Crystal, Space group, Case, Theory, Result, experiment
trigonal N₂NbSc, P3̄m1, -, HSE06 hybrid DFT, theoretical bandgap 0.00 eV, -
orthorhombic copper(I) gallium oxide, Pna2₁, under uniaxial strain of -2.4% in the [001] direction, r2SCAN meta-GGA, V/N 11.8 Å³ per atom, "unstrained CuGaO2 (Pna21): volume 11.90 Å³/atom (293 K, diffraction)"